compound & space group & system & theory & remark & result & measured \\
\hline
Cu$_2$GeSe$_3$(1 1 0) surface & Cmc2$_1$ & thickness t = 11.7 Å & OFR2 & - & theoretical bandgap 0.55 eV & bulk Cu2GeSe3 (Imm2): band gap 0.78 eV (direct) \\
LaPdSn$_2$(1 0 0) surface & Cmcm & thickness t = 4.5 Å & HSE06 & - & E$_{vac}$ − E$_F$ 3.80 eV & - \\
monoclinic Pt$_3$Si(1 1 0) surface & - & thickness t = 13.6 Å & HSE06 & - & theoretical bandgap 0.00 eV & - \\
Cs$_2$NaVO$_4$ & P2$_1$/m & neutral Cu interstitial, 32-atom simulation cell & r2SCAN & - & theoretical max. energy gap near E$_F$ 2.877 eV; theoretical energy gap between occupied and unoccupied states 0.081 eV & - \\
Y$_3$Sc$_3$AsS$_5$ & Cm & - & mBEEF & - & theoretical bandgap 0.00 eV & - \\
YSbS3 & P21/m & (010) surface, 10.1 Å film & HISS & doubtful: it includes the strain energy of another functional's geometry & surface formation energy 0.43 J m⁻² & - \\
Sr$_2$CuO$_3$ & Immm & substitutional Se impurity at the O site (next to 2 Cu), substitution level 1/15 & BLYP & - & electronic DOS in a window of about ±0.4 eV centered on the Fermi energy 0.136 states/eV per atom & - \\
Nb2Ru & I4/mmm & - & SOGGA & - & electronic DOS in a window of about ±0.4 eV centered on the Fermi energy 0.901 states/eV per atom & - \\
MgB(11$\bar{2}$0) surface & R$\bar{3}$m & thickness t = 9.4 Å & PBEsol & - & surface formation energy 1.71 J m⁻² & - \\
MgYPd$_4$Sn$_2$(11$\bar{2}$0) surface & R$\bar{3}$m & thickness t = 4.6 Å & r2SCAN & - & E$_{vac}$ − E$_F$ 3.56 eV & - \\
Mg$_{11}$PbNb$_4$Ir$_{16}$ & I4/mmm & - & r2SCAN+SOC & - & electronic DOS in a window of about ±0.4 eV centered on the Fermi energy 0.189 states/eV per atom & - \\
ZrIr2 & I41/amd & (001) surface, 12.3 Å film & r2SCAN & - & average nearest-neighbour interatomic distance 2.754 Å; film thickness (nucleus to nucleus) 10.09 Å; closest atom–atom distance 2.736 Å & - \\
Ru7Rh2Pt5 & P3m1 & Fe substituting for Rh (next to 3 Pt, 6 Rh and 3 Ru), 16.7% Fe & r2SCAN & - & electronic DOS in a window of about ±0.4 eV centered on the Fermi energy 1.090 states/eV per atom; spin polarization around the Fermi energy 1.64 %; maximum local spin moment 3.300 μ_B & - \\
ZrTi$_2$Sn$_2$Se$_{10}$ & C2/m & sheet, 2 monolayers & r2SCAN+D3(BJ) & - & CBM depth below vacuum 5.48 eV & - \\
Ti$_6$Sn$_2$O(1 1 1) surface & Fm$\bar{3}$m & thickness t = 14.3 Å & BEEF-vdW & - & electronic DOS in a window of about ±0.2 eV centered on the Fermi energy 1.323 states/eV per atom & - \\
MgLa$_2$Al & P4/mmm & substitutional Si impurity at the Al site, substitution level 1/8 & r2SCAN & - & energy of substitution -0.36 eV & - \\
Cu$_3$PSe$_4$ & P$\bar{4}$3m & substitutional As impurity at the Se site, substitution level 1/16 & PBEsol & - & electronic DOS in a window of about ±0.4 eV centered on the Fermi energy 0.411 states/eV per atom & - \\
Ti$_2$Co$_3$Ge & P6$_3$/mmc & substitutional Al impurity at the Ge site, substitution level 1/6 & PBEsol & - & energy of substitution 0.49 eV & - \\
Au$_2$AgIn$_2$Sn & P$\bar{4}$m2 & neutral Sn on the Ag site, 24 atoms per supercell, pure elements as reference & optB88-vdW & doubtful: it includes the strain energy of another functional's geometry & formation energy E$_f$ -0.20 eV & - \\
HfZr3Se8 & R-3m & sheet, 1 layer & r2SCAN+D3(BJ) & - & IP 5.96 eV & - \\
Re1 S6 W2 & Cm & ultrathin sheet, N = 2 layers & r2SCAN+D3(BJ) & - & E$_{vac}$ − E$_F$ 4.03 eV & - \\
Ba5Se4Te & Immm & - & r2SCAN & doubtful & electron effective mass m* 0.42 m_e & - \\
PtZn$_7$ & Fm$\bar{3}$m & substitutional Au impurity at the Pt site, substitution level 1/4 & HSE06 & doubtful & energy of substitution 1.32 eV & - \\
Hf5NbRu4 & P4/mmm & (110) surface, 9.1 Å film & r2SCAN+rVV10 & - & E$_{vac}$ − E$_F$ 4.43 eV & - \\
TaNb$_{11}$ & - & (001) film, ca. 15 Å thick, outermost niobium exchanged for chromium & HSEsol & - & total magnetic moment per atom 0.54 Bohr magnetons per atom & - \\
Au3Cu7Ga4 & P-1 & neutral Ga vacancy (next to 4 Au and 6 Cu), 28-atom cell & r2SCAN & - & electronic DOS in a window of about ±0.4 eV centered on the Fermi energy 0.299 states/eV per atom & - \\
Cs$_2$GeI$_4$(1 0 0) surface & I4/mmm & thickness t = 14.5 Å & HSEsol & - & theoretical bandgap 1.50 eV & - \\
KAuBr$_3$(1 0 0) surface & C2/m & thickness t = 16.2 Å & HSE06 & - & theoretical bandgap 1.11 eV & - \\
LuSc$_3$Ge$_4$ & Cm & - & PBEsol & - & electronic DOS in a window of about ±0.4 eV centered on the Fermi energy 0.495 states/eV per atom; shear modulus (VRH average) 62.34 GPa; Hill Young's modulus E$_H$ 153.9 GPa; maximum zone-centre phonon frequency ω$_{max}$ of the modelled cell 260.6 cm-1; E$_{mix}$ (ref. ScGe and LuGe, both Cmcm) 6.963 meV per atom; isotropic Poisson ratio (VRH) 0.235 & - \\
CaCu$_4$Si$_3$ & P4/mmm & - & r2SCAN & - & electronic DOS in a window of about ±0.4 eV centered on the Fermi energy 0.350 states/eV per atom & - \\
SiP & Pnnm & - & vdW-DF2 & - & volume per atom 22.3 Å³ per atom & SiP (Cmc21): volume 20.64 Å³/atom (293 K, diffraction) \\
Nb$_2$Cr$_3$Co & R$\bar{3}$m & neutral Cr on the Co site, 24-atom simulation cell & TM & - & electronic DOS in a window of about ±0.4 eV centered on the Fermi energy 1.249 states/eV per atom & - \\